1. monoclinic CrF<sub>2</sub> in P2<sub>1</sub>/c: r²SCAN+D3 (remark: D3 may have made this false) m<sub>spin</sub>(Cr) 3.09 μ_B [experiment: ordered moment 3.96 μB (for Cr, 4.2 K)]
2. spinel HgCr<sub>2</sub>S<sub>4</sub>: revTPSS magnetization M 0.9 μB per atom [experiment: saturation moment per atom 0.78 μB (spinel, in a saturating field, metamagnetic, spiral order in zero field)]
3. monoclinic TaPt<sub>3</sub> in P2<sub>1</sub>/m: DFT-r2SCAN lattice parameter a 4.900 angstrom, lattice constant b 5.574 angstrom, length of lattice vector c 9.340 angstrom, unit cell parameter beta 100.60 deg
4. tetragonal AgGaS<sub>2</sub>: B3LYP (remark: without LO-TO splitting) highest optical phonon frequency at Γ 342 cm-1 [experiment: highest zone-centre phonon 368 cm⁻¹ (a transverse E mode)]
5. cubic Ag1 Br6 Cs2 Tl1 in Fm-3m: optB88-vdW calculated E<sub>gap</sub> 0.0 eV [experiment: band gap 0.95 eV (double perovskite, direct, parity-forbidden transition)]
6. Tl2CdSnSe4 in I-42m, on the r2SCAN+rVV10 structure: G0W0@r²SCAN, plus r²SCAN's shift by spin-orbit coupling calculated direct band gap 1.33 eV [experiment: band gap 1.39 eV (optical)]
7. rhombohedral LaIr<sub>3</sub> in R-3m: DFT (LDA) lattice parameter a 5.312 angstrom, length of lattice vector c 26.225 angstrom [experiment: a = 5.32, c = 26.34 Å (rhombohedral PuNi3 type, hexagonal setting, diffraction)]
8. NaMgF3 in Pnma: PBE+D3 lattice parameter a 5.526 angstrom, lattice constant b 7.693 angstrom, length of lattice vector c 5.368 angstrom [experiment: a = 5.486, b = 7.666, c = 5.361 Å (293 K, powder X-ray diffraction, on the paper's own axes)]
9. tetragonal Ca<sub>12</sub>Al<sub>14</sub>O<sub>33</sub> in I-4: DFT-r2SCAN formation energy per atom -3.3 eV atom⁻¹ [experiment: Ca12Al14O33 (I-43d): formation enthalpy -19414 kJ/mol, or -3.4104 eV/atom (298 K)]
10. Er<sub>3</sub>Al<sub>5</sub>O<sub>12</sub> garnet: MS2 V/N 11 Å^3/atom [experiment: volume 10.72 Å³/atom (102 K, diffraction)]
11. bcc Nb: DFT-PBEsol K<sub>0</sub> 184 GPa [experiment: bulk modulus 170.3 GPa (bcc)]
12. alpha-V<sub>2</sub>O<sub>5</sub> in Pmmn, on the r2SCAN+rVV10 structure: r²SCAN with spin-orbit coupling calculated E<sub>gap</sub> 2.0 eV [experiment: band gap 2.3 eV]
13. K2Ce(PO4)2 in I41/amd: B3LYP calculated direct band gap 3.32 eV [experiment: K2Ce(PO4)2 (P21/c): band gap 2.46 eV (optical absorption)]
14. orthorhombic GeS: HSE06+D3 (remark: D3 may have made this false) lattice parameter a 10.632 angstrom, lattice constant b 3.616 angstrom, length of lattice vector c 4.417 angstrom [experiment: a = 10.47, b = 3.641, c = 4.297 Å (diffraction, on the paper's own axes)]
15. cubic Sb<sub>2</sub>O<sub>3</sub> in Fd-3m: rVV10 V/N 18 Å^3/atom [experiment: volume 17.10 Å³/atom (diffraction)]
16. SrMgF4 in P21: PBE+D3 formation energy per atom -3.8 eV atom⁻¹